Relaxed structures from a DFT study of InSb (F-43m) with Sc on 3.12% of the In sites (4.5×10²⁰ cm⁻³); periodic array of neutral dopants, at the undoped r2SCAN+rVV10 lattice

They can include metastable forms, forms that only their symmetry keeps from distorting, and reference structures, such as a clean host or a free molecule. Many lattices were held, and may come from another functional.

A doped cell (31 In, 32 Sb and 1 Sc atoms), relaxed in r2SCAN on the undoped crystal's lattice:
64
Lattice="13.0415 0 0 0 13.0415 0 0 0 13.0415" pbc="T T T"
In 3.268 3.266 0.007
In 9.776 9.773 0.007
Sb 1.636 1.634 1.634
Sb 8.155 1.626 1.628
Sb 4.898 4.894 1.632
Sb 11.414 4.885 1.627
Sb 8.147 8.144 1.632
Sb 1.631 8.151 1.628
Sb 4.889 11.411 1.628
Sb 11.407 11.404 1.635
In 3.268 0.007 3.265
In 0.009 3.266 3.267
In 6.527 3.257 3.257
In 3.261 6.521 3.257
In 9.784 6.515 3.257
In 6.519 9.781 3.258
In 13.035 9.771 3.266
In 9.775 13.031 3.267
Sb 4.898 1.632 4.894
Sb 11.414 1.627 4.886
Sb 1.636 4.893 4.894
Sb 8.152 4.889 4.889
Sb 4.891 8.149 4.889
Sb 11.409 8.142 4.894
Sb 1.63 11.411 4.885
Sb 8.147 11.405 4.895
In 3.26 3.256 6.523
In 9.784 3.257 6.515
In 0.002 6.518 6.52
In 6.522 6.52 6.52
In 3.259 9.782 6.515
In 9.785 9.78 6.523
In 0.001 13.04 6.52
In 6.522 13.04 6.52
Sb 8.147 1.632 8.144
Sb 4.892 4.888 8.149
Sb 11.409 4.894 8.144
Sb 1.635 8.143 8.144
Sb 4.898 11.406 8.143
Sb 1.631 1.626 8.153
Sb 8.152 8.15 8.151
Sb 11.414 11.41 8.153
In 9.776 0.007 9.772
In 6.519 3.257 9.781
In 13.035 3.266 9.772
In 3.26 6.515 9.781
In 9.785 6.522 9.781
In 0.011 9.772 9.773
In 6.525 9.781 9.782
In 3.269 13.03 9.773
Sb 4.888 1.627 11.411
Sb 11.406 1.635 11.404
Sb 1.63 4.885 11.411
Sb 8.148 4.893 11.407
Sb 4.897 8.143 11.407
Sb 11.414 8.152 11.411
Sb 1.637 11.404 11.407
Sb 8.156 11.411 11.411
Sc 13.04 0 13.04
In 9.775 3.264 13.034
In 0.002 6.519 13.039
In 6.523 6.519 13.039
In 3.269 9.772 13.033
In 6.521 13.04 13.039
